Simulation summary

* monoclinic wolframite-type WCuO4 (space group P2/c): HISS (remark: not the ground state) magnetic moment 0.17 μB per atom
* VAlGaInAs4 (space group Pm), uniaxial [100] strain of +1.6%: DFT-r2SCAN magnetic moment 0.25 μB per atom
* TiRu2CN2 (space group I4/mmm), cell parameters taken from Hf2TiCN2: DFT-r2SCAN magnetic moment 0.45 μB per atom
* TiFeCoSi (space group F-43m), +0.75% biaxial strain in the (001) plane: vdW-DF magnetic moment 0.25 μB per atom; vs observed: unstrained TiFeCoSi (F-43m): saturation moment per atom = 0.3108 μB (magnetometry)
* WCr3Sb8 (space group P422), ε_biax = -1.2% in the (110) plane: optPBE-vdW magnetic moment 0.62 μB per atom
* Al2PtTi (space group Fm-3m): DFT-PBEsol magnetic moment 0.52 μB per atom
* ZnNiBaF6 (space group P312): RS-DDH magnetic moment 0.22 μB per atom
* ScFeCo2C (space group P4/mmm): PBEsol+SOC magnetic moment 0.20 μB per atom
* Co2MnMg (space group P4/mmm), (001) biaxial strain, ε∥ = -2.25%, ε⊥ = 0: r2SCAN+rVV10 magnetic moment 0.95 μB per atom
* MnTe (space group Cmc21), -1.2% biaxial strain in the (100) plane: DFT (LDA) magnetic moment 0.00 μB per atom
* ilmenite-type TiNiO3, uniaxial [1-100] strain of +4.5%: PBEsol+SOC (remark: not the ground state) magnetic moment 0.40 μB per atom; vs observed: unstrained TiNiO3 (R-3): saturation moment per atom = 0.446 μB (in a saturating field, 1.5 K, pulsed-field magnetisation)
* AlNi2AgO4 (space group I-42m), ε_biax = +1.2% in the (110) plane: DFT-r2SCAN magnetic moment 0.50 μB per atom
* MnTaRb2F6 (space group Fm-3m): DFT-HSE06 (remark: doubtful: a reported test of magnetic order or of stability may not show what is said of it) magnetic moment 0.20 μB per atom
* Mn2CaP2 (space group P-3m1), uniaxial [0001] strain of +0.75%: HISS magnetic moment 2.00 μB per atom
* Au2FeMn3C2 (space group Pm): r2SCAN+rVV10 magnetic moment 1.29 μB per atom
* Al3Rh2Mn (space group P4/mmm), ε_biax = +1.5% in the (001) plane: LDA (VWN) magnetic moment 0.32 μB per atom